Computed values

chalcopyrite ZnGeAs2 / DFT (PBE) / a: 5.754 Å / c lattice constant: 11.37 Å / density: 5.079 g/cc / mean NN distance: 2.481 Å / minimum pair distance r_min around Zn sites: 2.482 Å [observed: a = 5.672, c = 11.153 Å (chalcopyrite, 298 K), density 5.32 g/cm³ (chalcopyrite)]
PdPtNi2Si4 (space group Pm), +1.5% uniaxial strain along [010] / r2SCAN meta-GGA / a: 5.350 Å / lattice parameter b: 3.494 Å / c lattice constant: 5.805 Å / density: 8.131 g/cc / mean NN distance: 2.345 Å / shortest Si–X distance (X in the first shell): 2.337 Å
In2SeS (space group Pm), -2.4% biaxial strain in the (001) plane / PBE+D3(BJ) / a: 6.687 Å / lattice parameter b: 3.864 Å / c lattice constant: 16.81 Å / density: 5.252 g/cc / mean NN distance: 2.563 Å / shortest S–X distance (X in the first shell): 2.521 Å
cubic perovskite CaSnO3 (space group Pm-3m, no. 221) / DFT (PBEsol) / a: 4.023 Å / density: 5.273 g/cc / mean NN distance: 2.178 Å [observed: a = 3.8 Å (diffraction); CaSnO3 (perovskite type, Pnma): density 5.572 g/cm³ (X-ray cell volume)]
trigonal Ga2AlN2As (space group P3m1, no. 156), +2.4% uniaxial strain parallel to [11-20] / DFT (PBEsol) / a: 3.366 Å / c lattice constant: 8.649 Å / density: 5.207 g/cc / mean NN distance: 2.006 Å / shortest N–X distance (X in the first shell): 1.900 Å / maximum first-shell N–neighbour separation r_max: 2.042 Å
orthorhombic Eu2Sc2Ni7Ge2 (space group Pbam, no. 55) / PBE+U / a: 6.836 Å / lattice parameter b: 16.23 Å / c lattice constant: 3.826 Å
cubic PbTiO3 / DFT (PBE) / a: 3.967 Å / density: 8.064 g/cc / mean NN distance: 2.148 Å [observed: a = 3.961 Å (cubic perovskite); PbTiO3 (P4mm): density 7.94 g/cm³]
orthorhombic ordered Hf0.25Zr0.25Ti0.5Se2 (space group Pmm2, no. 25), under biaxial strain of -1% in the (001) plane / DFT (PBEsol) / a: 5.119 Å / lattice parameter b: 5.120 Å / c lattice constant: 10.56 Å / density: 5.983 g/cc / mean NN distance: 2.532 Å / shortest Se–X distance (X in the first shell): 2.481 Å
MoSbBr (space group P-6m2), at 1 GPa / PBE+D3(BJ) / a: 3.227 Å / c lattice constant: 14.09 Å / density: 7.780 g/cc / mean NN distance: 2.712 Å / shortest Mo–X distance (X in the first shell): 2.646 Å / maximum first-shell Mo–neighbour separation r_max: 2.777 Å
ordered SnS1.5Se0.5, ultrathin sheet / r2SCAN meta-GGA / a: 3.713 Å / lattice parameter b: 6.423 Å / mean NN distance: 2.597 Å / separation of the outermost nuclei along the surface normal: 3.070 Å
orthorhombic W4Mo3 (space group Fmmm, no. 69) / DFT (PBEsol) / a: 3.145 Å / lattice parameter b: 4.459 Å / c lattice constant: 31.08 Å / density: 15.59 g/cc / mean NN distance: 2.719 Å / shortest Mo–X distance (X in the first shell): 2.717 Å
monoclinic Hf2ZrSiO8 (space group Cm, no. 8), under 7.5 GPa pressure / DFT (PBE) / a: 14.43 Å / lattice parameter b: 3.191 Å / c lattice constant: 6.163 Å / density: 7.079 g/cc / mean NN distance: 1.881 Å / shortest Si–X distance (X in the first shell): 1.672 Å
tetragonal Fe2PtPd (space group P4/mmm, no. 123), ferromagnetically ordered / DFT (PBE) / a: 2.719 Å / c lattice constant: 7.529 Å / density: 12.33 g/cc / mean NN distance: 2.690 Å
tetragonal SrHfO3 / DFT (PBE) / a: 5.779 Å / c lattice constant: 8.325 Å / density: 7.504 g/cc / mean NN distance: 2.194 Å / shortest Sr–X distance (X in the first shell): 2.636 Å / maximum first-shell Sr–neighbour separation r_max: 2.889 Å [observed: SrHfO3 (orthorhombic perovskite, Pnma): density 7.6 g/cm³]
Fe2SeTe (space group Pmmn), -2.4% uniaxial strain along [001] / DFT (PBEsol) / a: 3.902 Å / lattice parameter b: 4.960 Å / c lattice constant: 6.512 Å / density: 8.385 g/cc / mean NN distance: 2.460 Å / shortest Se–X distance (X in the first shell): 2.414 Å
Na2SiO3 (space group Cmc21), -1% biaxial strain in the (010) plane / DFT (PBEsol) / a: 10.44 Å / lattice parameter b: 6.148 Å / c lattice constant: 4.771 Å / density: 2.647 g/cc / mean NN distance: 1.844 Å / shortest O–X distance (X in the first shell): 1.611 Å [observed: Na2SiO3 (Cmc21): a = 10.43, b = 6.02, c = 4.81 Å (diffraction, on the paper's own axes); unstrained Na2SiO3 (Cmc21): density 2.614 g/cm³]
rhombohedral ordered Sn0.3Ge0.6Si0.1 (space group R3m, no. 160), under biaxial strain of +0.5% in the (0001) plane / DFT (PBEsol) / a: 4.209 Å / c lattice constant: 51.14 Å / density: 5.206 g/cc / mean NN distance: 2.520 Å / shortest Si–X distance (X in the first shell): 2.404 Å / maximum first-shell Si–neighbour separation r_max: 2.584 Å
tetragonal HfZrNbN3 (space group I4mm, no. 107), under biaxial strain of +2% in the (110) plane / r2SCAN meta-GGA / a: 3.199 Å / c lattice constant: 13.91 Å / density: 9.444 g/cc / mean NN distance: 2.215 Å / shortest Nb–X distance (X in the first shell): 2.239 Å / maximum first-shell Nb–neighbour separation r_max: 2.399 Å
Sr3ReH7 (space group P63/mmc), +3% uniaxial strain along [0001] / DFT (PBEsol) / a: 5.389 Å / c lattice constant: 13.28 Å / density: 4.535 g/cc / mean NN distance: 2.055 Å / shortest H–X distance (X in the first shell): 1.795 Å / maximum first-shell H–neighbour separation r_max: 2.466 Å
WMoSe4 (space group P-6m2), +1.5% biaxial strain in the (0001) plane / PBE+D3(BJ) / a: 3.325 Å / c lattice constant: 12.67 Å / density: 8.153 g/cc / mean NN distance: 2.539 Å / shortest W–X distance (X in the first shell): 2.543 Å / maximum first-shell W–neighbour separation r_max: 2.543 Å
orthorhombic WTiO4 (space group Cmmm, no. 65), -0.5% uniaxial strain parallel to [001] / DFT (PBEsol) / a: 6.640 Å / lattice parameter b: 6.870 Å / c lattice constant: 2.826 Å / density: 7.617 g/cc / mean NN distance: 1.971 Å / shortest Ti–X distance (X in the first shell): 1.963 Å
rhombohedral Sr2BiTaO6 (space group R-3, no. 148) / DFT (PBEsol) / a: 5.994 Å / c lattice constant: 14.19 Å / density: 7.463 g/cc / mean NN distance: 2.125 Å / shortest Ta–X distance (X in the first shell): 1.995 Å / maximum first-shell Ta–neighbour separation r_max: 1.995 Å
GeSi2C2Sn (space group Imm2) / DFT (PBEsol) / a: 3.204 Å / lattice parameter b: 3.557 Å / c lattice constant: 15.74 Å / density: 5.027 g/cc / mean NN distance: 2.019 Å
PbZnO2 (space group P4mm) / rev-vdW-DF2 / a: 4.009 Å / c lattice constant: 4.073 Å / density: 7.726 g/cc / mean NN distance: 2.118 Å
rhombohedral ordered Na0.5Li0.5NbO3 (space group R3, no. 146), -2.4% uniaxial strain parallel to [0001] / r2SCAN meta-GGA / a: 5.363 Å / c lattice constant: 13.53 Å / density: 4.608 g/cc / mean NN distance: 1.953 Å / shortest Na–X distance (X in the first shell): 2.275 Å / maximum first-shell Na–neighbour separation r_max: 2.482 Å
trigonal MoSn2S3Se3 (space group P3m1, no. 156), under 0.5 GPa pressure / rev-vdW-DF2 / a: 3.613 Å / c lattice constant: 17.69 Å / density: 5.534 g/cc / mean NN distance: 2.594 Å / average of the 6 shortest interatomic distances from the Mo site: 2.597 Å
tetragonal Si2CGe (space group P-4m2, no. 115), +2% uniaxial strain parallel to [110] / r2SCAN meta-GGA / a: 3.512 Å / c lattice constant: 9.880 Å / density: 3.838 g/cc / mean NN distance: 2.116 Å / shortest Ge–X distance (X in the first shell): 2.295 Å / maximum first-shell Ge–neighbour separation r_max: 2.308 Å
HfPt3Se8, ultrathin sheet / DFT (PBEsol) / a: 3.705 Å / lattice parameter b: 12.40 Å / mean NN distance: 2.518 Å / separation of the outermost nuclei along the surface normal: 3.188 Å / shortest Hf–X distance (X in the first shell): 2.655 Å / maximum first-shell Hf–neighbour separation r_max: 2.664 Å
orthorhombic Cd2SnO4 (space group Pbam, no. 55) / DFT (PBE) / a: 5.662 Å / lattice parameter b: 10.13 Å / c lattice constant: 3.248 Å / density: 7.265 g/cc / mean NN distance: 2.162 Å / minimum pair distance r_min around Sn sites: 2.085 Å [observed: a = 5.546, b = 9.888, c = 3.193 Å (diffraction, on the paper's own axes)]
orthorhombic TiWO5 (space group Pmm2, no. 25), +1.6% uniaxial strain parallel to [010] / r2SCAN meta-GGA / a: 3.800 Å / lattice parameter b: 12.87 Å / c lattice constant: 3.800 Å / density: 5.571 g/cc / mean NN distance: 1.821 Å / shortest Ti–X distance (X in the first shell): 1.746 Å
trigonal ordered CuCl0.75Br0.25 (space group P3m1, no. 156), +1.2% uniaxial strain parallel to [1-100] / DFT (PBEsol) / a: 3.797 Å / c lattice constant: 12.49 Å / density: 4.732 g/cc / mean NN distance: 2.296 Å / shortest Cu–X distance (X in the first shell): 2.248 Å / maximum first-shell Cu–neighbour separation r_max: 2.416 Å
tetragonal Cu2GePAs (space group P4mm, no. 99) / DFT (PBE) / a: 3.631 Å / c lattice constant: 6.848 Å / density: 5.620 g/cc / mean NN distance: 2.500 Å